According to PET-OMat-S (machine-learned potential), Au2 Rb2 Se1 Te1 [#38] has an average volume per atom of 38.9 Å3/atom. According to rVV10, Pt1 Te5 [#65] (under 1.5 GPa) has an average volume per atom of 29.9 Å3/atom. According to GAM, zinc-blende indium antimonide [#216] has an average volume per atom of 38.5 Å3/atom. Experimentally, it has a volume of 34.12 Å³/atom (diffraction). According to r²SCAN+rVV10, As7 N1 Si4 [#146] has an average volume per atom of 16.8 Å3/atom. At the HSE level, SnPb5C2 [I-4] shows an average volume per atom of 27.3 Å3/atom. At the LDA level, Ge1 Si1 Sn1 [#156] shows an average volume per atom of 24.5 Å3/atom. At the GGA-PBEsol level, Ca3Cu2Ga [P4/mmm] shows an average volume per atom of 22.0 Å3/atom. At the rVV10 level, Bi3SbSSeTe4 [Cm] shows an average volume per atom of 32.9 Å3/atom. At the LDA level, YInN2 [I-42d] shows an average volume per atom of 16.1 Å3/atom. At the LDA level, C1 O1 Ti2 [#160] shows an average volume per atom of 9.6 Å3/atom. According to GGA-PBEsol, MoTi8 [I4/mmm] has an average volume per atom of 16.4 Å3/atom. At the GGA-PBEsol level, C6 Ta1 Ti5 [#164] shows an average volume per atom of 10.1 Å3/atom. According to r²SCAN+rVV10, tin sesquiselenide [#166] has an average volume per atom of 26.0 Å3/atom. According to GGA-PBEsol, chalcopyrite zinc tin arsenide [#122] has an average volume per atom of 25.0 Å3/atom. As measured, ZnSnAs2 (I-42d) has a volume of 25.04 Å³/atom (diffraction). At the r²SCAN level, Ag1 In1 Mg1 Ti1 [#99] shows an average volume per atom of 18.9 Å3/atom. According to optPBE-vdW, Li1 O6 Sc2 Ta1 [#146] ((0001) in-plane biaxial strain of +0.75%) has an average volume per atom of 12.0 Å3/atom. According to GGA-PBEsol, Ba1 Br3 [#2] has an average volume per atom of 38.7 Å3/atom. At the GGA-PBEsol level, Au1 Cu1 Mg1 Sc1 [#216] shows an average volume per atom of 16.9 Å3/atom. According to GGA-PBEsol, Ni2Si [P-62m] has an average volume per atom of 10.7 Å3/atom. Experimentally, Ni2Si (P63/mmc) has a volume of 10.22 Å³/atom (diffraction). According to vdW-DF3-opt1, Al4 As4 In1 P1 [#160] has an average volume per atom of 23.5 Å3/atom. According to MACE-MPA-0 (machine-learned potential), C2 Nb1 Si1 Ta2 [#107] has an average volume per atom of 14.0 Å3/atom. According to HSE, CoNi2Ga [P4/mmm] (remark: doubtful) has an average volume per atom of 11.7 Å3/atom. At the HSE level, Ca1 Hf2 O7 Zr1 [#5] ((001) in-plane biaxial strain of +2%) shows an average volume per atom of 15.8 Å3/atom. According to Stillinger-Weber (force field), Cd1 S7 Zn6 [#160] has an average volume per atom of 20.4 Å3/atom.